Simulation summary

| formula | space group | case | observed | functional | remark | result |
|---|---|---|---|---|---|---|
| monoclinic Ba2PdGa2 | No. 12 | - | - | PBEsol | - | lattice parameter a 12.34 angstrom; b 4.348 angstrom; c 11.76 angstrom; density ρ 6.130 g/cm³; average nearest-neighbor distance 2.890 angstrom; β (conventional cell) 116.6 deg |
| triclinic YAu8Al4 | No. 2 | - | - | r2SCAN | - | lattice parameter a 5.518 angstrom; b 7.006 angstrom; c 7.006 angstrom |
| trigonal Ni7Au2 | No. 162 | substitutional Fe impurity at the Ni site (next to 6 Au and 6 Ni), 1 in 21 | - | r2SCAN | - | lattice parameter a 4.549 angstrom; c 6.219 angstrom; doped-site bond distance d_avg, averaged over the 12 nearest neighbours 2.623 angstrom; relative change in mean atomic volume 0.633 % |
| orthorhombic KNaPdS2 | No. 36 | - | - | r2SCAN | - | lattice parameter a 3.610 angstrom; b 11.09 angstrom; c 11.15 angstrom; density ρ 3.460 g/cm³; average nearest-neighbor distance 2.627 angstrom; Pd–neighbour distance averaged over the 4 closest atoms 2.377 angstrom |
| hexagonal RbK2Bi | No. 187 | substitutional Na impurity at the K site (next to 3 Bi and 6 K), 1 in 12 | - | r2SCAN | - | lattice parameter a 6.169 angstrom; c 11.29 angstrom; doped-site bond distance d_avg, averaged over the 9 nearest neighbours 3.728 angstrom; relative change in mean atomic volume -1.671 % |
| tetragonal ordered K0.5Na0.5LiS | No. 99 | substitutional Ba impurity at the K site, 1 in 4 | - | r2SCAN | - | lattice parameter a 4.139 angstrom; c 7.377 angstrom; doped-site bond distance d_avg, averaged over the 9 nearest neighbours 3.286 angstrom; relative change in mean atomic volume 6.289 % |
| orthorhombic BeHgS2 | No. 31 | - | - | HSE06 | - | lattice parameter a 3.714 angstrom; b 7.698 angstrom; c 5.367 angstrom; density ρ 5.924 g/cm³; average nearest-neighbor distance 2.196 angstrom; shortest interatomic distance 2.076 angstrom |
| orthorhombic ordered Hf0.25Zr0.5Ti1.25N | No. 25 | substitutional C impurity at the N site (next to 1 Hf and 5 Ti), 1 in 12 | - | r2SCAN | - | lattice parameter a 3.140 angstrom; b 7.381 angstrom; c 7.146 angstrom; doped-site bond distance d_avg, averaged over the 6 nearest neighbours 2.163 angstrom; relative change in mean atomic volume 0.487 % |
| trigonal CoNi2Ga6 | No. 164 | substitutional Li impurity at the Ni site, 1 in 8 | - | r2SCAN | - | lattice parameter a 3.990 angstrom; c 9.784 angstrom; doped-site bond distance d_avg, averaged over the 8 nearest neighbours 2.590 angstrom; relative change in mean atomic volume 1.439 % |
| TiTa3V8 | P3m1 | - | - | r2SCAN | - | lattice parameter a 5.056 angstrom; c 8.040 angstrom |
| triclinic Ag3In2Sb2 | No. 2 | - | - | r2SCAN | doubtful: the cells may differ in a second way, such as a distortion that only some of them made, so their differences needn't come from the stated change | lattice parameter a 4.636 angstrom; b 6.599 angstrom; c 6.654 angstrom; density ρ 7.821 g/cm³ |
| monoclinic Zn3BPO7 | No. 8 | - | a = 9.725, b = 12.72, c = 4.874 Å (single crystal, single-crystal X-ray diffraction, on the paper's own axes) | HSE06 | - | lattice parameter a 9.757 angstrom; b 12.85 angstrom; c 4.914 angstrom |
| tetragonal YRh2Sn | No. 123 | substitutional Sb impurity at the Sn site, 1 in 8 | - | r2SCAN | - | lattice parameter a 4.468 angstrom; c 3.633 angstrom; doped-site bond distance d_avg, averaged over the 12 nearest neighbours 2.984 angstrom; relative change in mean atomic volume 0.177 % |
| tetragonal Mg4YAu5 | No. 123 | - | - | r2SCAN | doubtful: the k-mesh, or the interpolation on it, may be too coarse | lattice parameter a 3.332 angstrom; c 16.73 angstrom |
| trigonal Hf3Zr3NiSb2 | No. 157 | - | - | r2SCAN | - | lattice parameter a 7.712 angstrom; c 3.656 angstrom |
| tetragonal Zn3Al | No. 139 | substitutional Ge impurity at the Al site, 1 in 8 | - | r2SCAN | - | lattice parameter a 3.915 angstrom; c 7.808 angstrom; doped-site bond distance d_avg, averaged over the 12 nearest neighbours 2.799 angstrom; relative change in mean atomic volume 0.506 % |
| tetragonal RuIr | No. 141 | substitutional Ni impurity at the Ir site, 1 in 16 | - | r2SCAN | - | lattice parameter a 3.811 angstrom; c 7.617 angstrom; doped-site bond distance d_avg, averaged over the 12 nearest neighbours 2.680 angstrom; relative change in mean atomic volume -0.674 % |
| monoclinic Sr2Bi2O5 | No. 11 | substitutional Ge impurity at the Bi site (site 2 of 2), 1 in 8 | - | HSE06 | - | lattice parameter a 7.466 angstrom; b 6.150 angstrom; c 7.637 angstrom; doped-site bond distance d_avg, averaged over the 3 nearest neighbours 1.772 angstrom; relative change in mean atomic volume -1.317 % |
| Mg2Y6C | C2/m | - | - | PBEsol | - | lattice parameter a 12.04 angstrom; b 6.986 angstrom; c 6.968 angstrom; density ρ 4.127 g/cm³; average nearest-neighbor distance 2.591 angstrom; β (conventional cell) 125.3 deg |
| cubic Pt7Cu | No. 225 | substitutional Ag impurity at the Cu site, 1 in 4 | - | PBEsol | - | lattice parameter a 7.785 angstrom; doped-site bond distance d_avg, averaged over the 12 nearest neighbours 2.793 angstrom; relative change in mean atomic volume 0.871 % |
| FrKAu4P2 | I-4m2 | - | - | r2SCAN | - | lattice parameter a 6.077 angstrom; c 14.19 angstrom |
| trigonal VW4CN4 | No. 156 | - | - | r2SCAN | - | lattice parameter a 2.855 angstrom; c 14.05 angstrom |
| tetragonal Ba3InS4Cl | No. 140 | - | a = 8.361, c = 14.381 Å (296 K, diffraction) | r2SCAN | - | lattice parameter a 8.406 angstrom; c 14.50 angstrom |
| Co2Ge3 | - | film with its surfaces parallel to the (010) planes, about 10 Å thick | - | PBEsol | - | lattice parameter a 6.602 angstrom; b 8.870 angstrom; average nearest-neighbor distance 2.252 angstrom; thickness t measured between outermost atomic centres 7.839 angstrom |
| orthorhombic K2Te3 (dipotassium tritelluride) | No. 62 | - | a = 15.952, b = 10.343, c = 4.645 Å (diffraction, on the paper's own axes) | HSE06 | - | lattice parameter a 16.13 angstrom; b 10.26 angstrom; c 4.731 angstrom |
| tetragonal NaI3O8 | No. 81 | substitutional P impurity at the O site (site 4 of 4), 6.25% P | - | HSE06 | - | lattice parameter a 8.491 angstrom; c 5.910 angstrom; mean separation between the doped site and its nearest neighbour (NN) 2.400 angstrom; relative change in mean atomic volume 7.152 % |
| SnSe | I4/mmm | - | SnSe (orthorhombic distorted rock salt, Pnma): density 6.18 g/cm³ (300 K) | r2SCAN | - | lattice parameter a 4.269 angstrom; c 13.04 angstrom; density ρ 5.525 g/cm³; average nearest-neighbor distance 2.702 angstrom; shortest interatomic distance 2.702 angstrom |
| monoclinic ordered In0.125Ga0.875Sb | No. 8 | substitutional As impurity at the Sb site (site 8 of 8), 1 in 24 | - | r2SCAN | - | lattice parameter a 7.546 angstrom; b 4.359 angstrom; c 28.64 angstrom; doped-site bond distance d_avg, averaged over the 4 nearest neighbours 2.518 angstrom; relative change in mean atomic volume -0.833 % |
| stannite CZSiS | No. 121 | substitutional Ga impurity at the Zn site, 1 in 4 | - | r2SCAN | - | lattice parameter a 5.286 angstrom; c 10.37 angstrom; doped-site bond distance d_avg, averaged over the 4 nearest neighbours 2.439 angstrom; relative change in mean atomic volume 1.209 % |
| ZrTi3Nb3 | - | film with its surfaces parallel to the (001) planes, about 15 Å thick (on the ordered crystal's own axes) | - | PBEsol | - | lattice parameter a 4.714 angstrom; b 7.204 angstrom; average nearest-neighbor distance 2.718 angstrom; thickness t measured between outermost atomic centres 13.77 angstrom |
| TaVO5 | Pnma | - | a = 11.86, b = 5.516, c = 6.928 Å (diffraction, on the paper's own axes) | r2SCAN | - | lattice parameter a 11.91 angstrom; b 5.559 angstrom; c 6.985 angstrom |
| Ta3TiV2C6 | P3m1 | - | - | r2SCAN | - | lattice parameter a 3.081 angstrom; c 14.96 angstrom |